DFT results

compound	space group	case	method	V/N [Å³ per atom]	experimental value
ordered Sc0.75In0.25N	I4/mmm	-1% uniaxial deformation along [001]	DFT (r2SCAN)	11.7	-
PbTiS3	P4mm	-	DFT (PBEsol)	22.9	-
MnBeZn2O4	I-42m	-1.6% uniaxial strain along [110]	CAM-B3LYP	10.6	-
Ti4C2PSe	P-6m2	-	DFT (PBEsol)	12.6	-
platinum disulphide	R-3m	-	rev-vdW-DF2	19.0	PtS2 (P-3m1): volume = 18.26 Å³/atom (diffraction)
SnAuAg3	Cm	-	DFT (PBEsol)	17.9	-
InCd2PN4	Pmn21	-	DFT (r2SCAN)	13.4	-
ScAg2CsP2O8	P-3m1	-	hybrid DFT (HSE06)	14.0	-
ordered Hf0.5Ti1.5SiC3	P3m1	(0001) plane strained biaxially by -1.5%	PET-OMat-S (machine-learned potential)	12.6	-
NiTiSi4	R-3m	-	hybrid DFT (HSE06)	14.5	-
AlPtGe	F-43m	-	TPSS	17.6	-
WNbSe2Te2	P3m1	-	vdW-DF	27.1	-
half-Heusler TiIrAs	F-43m	+0.5% biaxial strain in the (001) plane	DFT (PBEsol)	17.0	-
InPS3	Immm	-	PET-OMAD-S (machine-learned potential)	22.8	-
WN	Pm-3m	+2% biaxial strain in the (001) plane	DFT (PBEsol)	11.8	unstrained WN (P-6m2): volume = 10.23 Å³/atom (diffraction)
PdNiVTi5	Pmm2	(100) plane strained biaxially by +4.5%	hybrid DFT (HSE06)	15.6	-
NbZrN2	P4/mmm	-	SevenNet-0 (machine-learned potential)	11.8	-
ScGeSe3	Cmc21	(010) plane strained biaxially by +1%	rVV10	25.1	-
CuAgSrSi2	F222	-	DFT (PBEsol)	18.2	-
1T-vanadium(IV) sulfide	-	+2.4% uniaxial deformation along [11-20]	r²SCAN+D3(BJ)	17.6	-
Bi2Sr2S5	C2/m	-	DFT (r2SCAN)	28.6	-
HgNa3F6	R3	-	DFT (r2SCAN)	14.3	-
CaLaRu2Sn2	P4mm	+1.5% biaxial strain in the (001) plane	MACE-MPA-0 (machine-learned potential)	25.4	-
Ti2N2O	I4/mmm	-	DFT (PBEsol)	14.0	-
Rh3PtCa2	R-3m	-	r²SCAN+SOC	17.8	-
Pb3C2Ge	Cm	-	BEEF-vdW	24.1	-
AlZn3	C2/m	-	DFT (PBEsol)	14.8	-
Rh6Os3NbTa2	C2/m	-	DFT (r2SCAN)	14.6	-
MgCuF4	P21/c	-	SevenNet-l3i5 (machine-learned potential)	11.6	-
Gd3AlC	Pm-3m	-	DFT (r2SCAN)	24.1	-
AgCuCdSnS4	I-4	-	DFT (PBEsol)	22.2	-
InAu2ZnAl	P3m1	-	SevenNet-0 (machine-learned potential)	19.9	-